Simulation summary

With rev-vdW-DF2, we obtain for NiP2GeSe6 (space group C2, monoclinic) a net moment of 0.19 μB per atom.

With DFT-PBE, we obtain for Fe3CoPtNi (space group P4mm, tetragonal) a net moment of 1.80 μB per atom.

With DFT-PBEsol, we obtain for MnNiSSe (space group Pmc21, orthorhombic) (uniaxial strain ε = +1% along [100]) a net moment of 0.75 μB per atom.

Calculations on ordered Sr0.5Ba0.5RuO3 (space group P4/mmm, tetragonal) with DFT (r2SCAN) (remark: doubtful) yield a net moment of 0.42 μB per atom.

With DFT (r2SCAN), we obtain for MnPtNi6 (space group P4/mmm, tetragonal) a net moment of 1.05 μB per atom.

With DFT (r2SCAN), we obtain for TiTaO4 (space group I41md, tetragonal) a net moment of 0.17 μB per atom.

With DFT-PBEsol, we obtain for FeCl2 (space group C2/m) (remark: not the ground state) a net moment of 0.00 μB per atom. As measured, FeCl2 (R-3m) has a saturation moment per atom of 1.467 μB (single crystal, in a saturating field, 4.2 K, saturation magnetisation above the metamagnetic transition).

Calculations on Cs2Co2O3 (space group Pnma) with DFT (r2SCAN) yield a net moment of 0.00 μB per atom.

Calculations on Ni (space group Fm-3m) with DFT-PBE yield a net moment of 0.63 μB per atom. Experimentally, Ni (Fm-3m) has a saturation moment per atom of 0.616 μB (extrapolated to 0 K).

With DFT-PBE, we obtain for CoSO4 (space group Cmcm) (-2.4% biaxial strain in the (100) plane) a net moment of 0.50 μB per atom.

Calculations on IrCo2 (space group Immm, orthorhombic) with DFT-PBE yield a net moment of 0.00 μB per atom.

Calculations on MnCoP2O7 (space group C2) with DFT (r2SCAN) yield a net moment of 0.00 μB per atom.

Calculations on MnFe2Si (space group R-3m) (-1% biaxial strain in the (11-20) plane) with DFT-PBE (remark: doubtful) yield a net moment of 0.00 μB per atom. Measurements on unstrained MnFe2Si (Fm-3m) find a saturation moment per atom of 0.4625 μB (2 K, spontaneous magnetization).

Calculations on VFeCoGe (space group F-43m, cubic) (uniaxial strain ∥ [111]: -2.25%, transverse dimensions constant) with DFT (LDA) yield a net moment of 0.48 μB per atom. Experimentally, unstrained VFeCoGe (alloy, Im-3m) has a saturation moment per atom of 0.4481 μB (100 K, magnetization isotherm to 3 T).

With DFT-PBE, we obtain for MnCu4In (space group P63mc) a net moment of 0.73 μB per atom.

With DFT-PBE, we obtain for B20 MnSi (space group P213) a net moment of 0.48 μB per atom. As measured, it has a saturation moment per atom of 0.2 μB (cubic B20, single crystal, SQUID magnetometry).